Simulation summary

Compound	Symmetry	Case	Theory	Remark	Result	lab value
ZnMgCdO3	Cm	-	MACE-MPA-0 (machine-learned potential)	-	shear modulus (Hill average) 30.85 GPa; Young's modulus (Hill average) 84.21 GPa; highest zone-centre vibration of the computed cell 540.2 cm⁻¹; energy of mixing from CdZn2O3 and CdMg2O3 in the Cm structure -4.605 meV/atom; Poisson's ratio (Hill average) 0.365; longitudinal speed of sound in a polycrystal 5.354 km/s	-
HgNaH3	Pm-3m	-	WC	-	density of states within about 0.4 eV of the Fermi level 0.106 states/eV per atom; highest zone-centre vibration of the computed cell 1249 cm⁻¹	-
Hf2WTiC4	C2/m	-	MACE-MPA-0 (machine-learned potential)	-	shear modulus (Hill average) 205.8 GPa; Young's modulus (Hill average) 505.6 GPa	-
TiZrN2	C2/m	-	PBEsol	-	lattice constant a 5.384 Å; lattice constant b 9.346 Å; lattice constant c 5.371 Å; β of the conventional cell 109.2 °	-
GaInTe2	R-3m	-	PBEsol	doubtful	density of states within about 0.4 eV of the Fermi level 0.374 states/eV per atom	-
Ga4CdMgO8	F-43m	neutral V_O (next to 3 Ga and 1 Mg), periodic cell with 28 atoms	HSE06@PBE	-	calculated widest gap near the Fermi level 1.718 eV; calculated gap between filled and empty levels 1.718 eV	-
Sn4PbS3Te2	R3m	(11-20) surface, 8.6 Å film	PBE	-	surface energy 0.14 J/m²	-
VFeSb	F-43m	(110) surface, 6.1 Å film	PBE	doubtful: it includes the strain energy of another functional's geometry	surface energy 1.85 J/m²	-
GeTe	-	sheet	SCAN	-	ionization potential 4.38 eV	-
GaLa3	Pm-3m	(1 1 1) slab, t_film = 14.3 Å	PW91	-	work function 2.99 eV	-
NaI	Fm-3m	(110) surface, 6.8 Å film	r2SCAN	-	surface energy 0.26 J/m²	-
Sn2Si2S2TeSe5	-	sheet	PBEsol	-	energy of formation -0.30 eV per atom	-
GeSi5N8	R-3m	neutral V_N (next to 4 Si), 28-atom cell, chemical potentials of the pure elements	PET-OMat-S (machine-learned potential)	-	defect formation energy 4.18 eV	-
Ga3In4As7	Cm	neutral V_In (site 2 of 4), periodic cell with 42 atoms	r²SCAN+rVV10	-	largest spin moment on one atom 0.140 μB	-
GaAl5In3N9	P31m	intermediate pair configuration	PW91	doubtful: it includes the strain energy of another functional's geometry	interaction energy of the pair (negative for attraction) -0.001 eV	-
MgCaTe2	P3m1	-	PBEsol	-	volume 38.0 Å³ per atom	-
brookite titanium(IV) oxide	-	(0 1 0) slab, t_film = 13.9 Å	PBE	-	surface energy 0.82 J/m²	TiO2 (brookite, Pbca): mean surface energy 1 J/m² (calorimetry)
InAlS3	R3c	-	SCAN	-	hole mass (harmonic mean over directions) 0.694 m_e	-
indium monoarsenide (InAs)	P3m1	neutral In_i, periodic cell with 36 atoms	PBEsol	-	largest shift of a host atom 0.224 Å	-
InN	F-43m	-	r2SCAN	doubtful	shear modulus (Hill average) 49.79 GPa; Young's modulus (Hill average) 133.5 GPa; elastic constant C11 174.2 GPa; elastic constant C12 122.6 GPa; elastic constant C44 77.17 GPa; Poisson's ratio (Hill average) 0.341	-
ditantalum pentoxide (Ta2O5)	-	(010) slab, ~13 Å thick, outermost O replaced by Se	PBE	-	density of states within about 0.2 eV of the Fermi level 0.387 states/eV per atom	-
dilithium oxide (Li2O)	Fm-3m	(1 1 0) slab, t_film = 11.5 Å	HSE06@PBE	-	calculated smallest direct gap 4.853 eV	-
silver gallium ditelluride (AgGaTe2)	I-42d	-	PBE0	-	calculated band gap 1.75 eV	band gap 1.32 eV (chalcopyrite, 300 K)
LaRhSi3	I4mm	(100) surface, 8.6 Å film	PBEsol	-	work function 4.03 eV	-
ZnCdSe2	P3m1	-	LDA	-	calculated smallest direct gap 0.571 eV	ZnCdSe2 (alloy, F-43m): band gap 2.1 eV (experimental value quoted from Adachi's 2009 compilation)
Ga4SbAs2P	P-42m	-	PET-OMat-S (machine-learned potential)	-	bulk modulus 57 GPa	-
W3GeSi5	Fmm2	(0 1 0) slab, t_film = 6.9 Å	PBE	-	mean distance to the nearest neighbour 2.532 Å; distance between the film's outermost nuclei 4.816 Å; shortest distance between two atoms 2.511 Å	-
Mn2Al2PbGe	P4mm	-	PBE+rVV10L	doubtful: it includes the strain energy of another functional's geometry	energy of formation 0.07 eV per atom	-
TiNbGe2Si2	C2	-	MACE-MPA-0 (machine-learned potential)	-	volume 15.3 Å³ per atom	-
CuAu-ordered InAlAs2	P-4m2	-	LDA	-	energy of mixing from InAs and AlAs in the F-43m structure 9.436 meV/atom	-
InAlZnSe4	I-4	N_Se, 1 in every 20 substituted	r2SCAN	-	lattice constant a 5.543 Å; lattice constant c 11.44 Å; mean distance from the doped site to its 3 nearest neighbours 2.018 Å; change in volume per atom -2.282 %	-
GaMnGe	P4/nmm	-	PBE	-	lattice constant a 3.943 Å; lattice constant c 5.874 Å; density 7.176 g/cm³; mean distance to the nearest neighbour 2.530 Å; shortest distance between two atoms 2.518 Å	a = 3.966, c = 5.885 Å